Simulation summary

Sb2SnTe4, nanosheet, under an in-plane biaxial strain of -1.5% / HSE06@PBE / computed band gap: 0.79 eV
orthorhombic ordered Hf0.5Zr0.5SnO4 (Cmm2) / DFT-LDA / computed band gap: 2.36 eV
SnGeSe2 (R-3m), -0.75% uniaxial strain along [1-100] / WC / computed band gap: 0.00 eV
cubic Pb3Se4Sn (Pm-3m) / HSE06 hybrid DFT / computed band gap: 0.00 eV
anatase-type ZrO2 (I41/amd), -1.5% biaxial strain in the (001) plane / GW (G₀W₀@PBE) / computed band gap: 5.87 eV [expt.: ZrO2 (phase not stated): band gap 5.8 eV (gate oxide)]
Ba2PbAs2 (Cmc21) / PBE0@PBE / computed band gap: 1.08 eV
triclinic ordered Rb0.5K0.5AsF6 (P-1), (001) plane strained biaxially by -0.8% / HSE06@PBE / computed band gap: 7.80 eV
Fe3Si (Fm-3m) / r2SCAN meta-GGA / computed band gap: 0.00 eV [expt.: band gap 0 eV (metallic, no gap)]
trigonal ordered AlSe0.75S0.25 (P3m1) / GW (G₀W₀@PBE) / computed band gap: 2.00 eV
Ag2CuSn (Pmm2), -0.5% uniaxial strain along [001] / TPSS / computed band gap: 0.00 eV
orthorhombic ordered CsCl0.6Br0.4 (Cmmm), uniaxial [010] strain of +2%, laterally clamped / PBE0@PBE / computed band gap: 6.72 eV
GeScSbS4 (I-4m2) / RPBE / computed band gap: 0.00 eV
CuPt-ordered Ga0.5Al0.5As / HSE06@PBE / computed band gap: 1.36 eV
tetragonal Ba2O6PbTi (P4/mmm) / DFT (PBEsol) / computed band gap: 0.16 eV
tetragonal BiBr2F2Na (P4mm), (001) plane strained biaxially by +2% / GW (G₀W₀@PBE) / computed band gap: 3.19 eV
ScTaO4 (P-4m2), at 10 GPa / B3LYP / computed band gap: 4.46 eV
herzenbergite (SSn), (100) plane strained biaxially by +3% / GW (G₀W₀@PBE) (remark: doubtful) / computed band gap: 1.39 eV [expt.: unstrained SSn (orthorhombic, Pnma): band gap 1.09 eV (300 K, direct)]
HfVMn (Imma), +2% uniaxial strain along [001], other dimensions held / LAK / computed band gap: 0.00 eV
tetragonal ClF4P (P4/nmm) / HSE06@PBE / computed band gap: 4.29 eV
hexagonal InTe (P-6m2), in the InSe lattice / HSE06@PBE / computed band gap: 0.48 eV [expt.: unstrained InTe (I4/mcm): band gap 0.22 eV (polycrystal, optical absorption)]
hexagonal LiNa5Se6 (P-62m) / PBE+D3(BJ) / computed band gap: 0.00 eV
cubic FeNi3 (Pm-3m), in the FePd3 lattice / DFT (PBEsol) / computed band gap: 0.00 eV
ordered W0.5Mo0.5Se2, nanosheet / HSE06@PBE / computed band gap: 2.08 eV
anatase O2Ti / DFT (PBE) / computed band gap: 2.21 eV [expt.: band gap 3.2 eV (anatase)]
trigonal Ga2InO6Sc (P-3m1), (10-10) plane strained biaxially by -3% / GW (G₀W₀@PBE) / computed band gap: 3.81 eV
trigonal ordered Sn0.25Si0.75O2 (P3), ε_biax = +3% in the (0001) plane, all other strains zero / HSE06@PBE / computed band gap: 5.20 eV
tetragonal LaNiSi (I41md), (001) plane strained biaxially by -1% / r²SCAN+rVV10 / computed band gap: 0.00 eV [expt.: unstrained LaNiSi (I41md): band gap 0 eV (a metal, no gap)]
tetragonal ordered Sc0.5In0.5N (P4/mmm) / HSE06 hybrid DFT / computed band gap: 1.07 eV
hexagonal MgTe (P6422) / DFT (PBE) / computed band gap: 1.62 eV [expt.: MgTe (phase not stated): band gap 3.6 eV]
Bi2S2ICl (Pmn21) / HSE06@PBE / computed band gap: 2.57 eV
hexagonal SZn (P63mc), initial space group P63mc, form 1 / GLLB-SC / computed band gap: 3.66 eV [expt.: SZn (phase not stated): band gap 3.66 eV (300 K)]
trigonal ordered In0.25Ga0.75Te0.25Se0.75 (P3m1), sheared by +2.4% between the [1-100] and [11-20] axes / PBEsol+D3(BJ) / computed band gap: 0.17 eV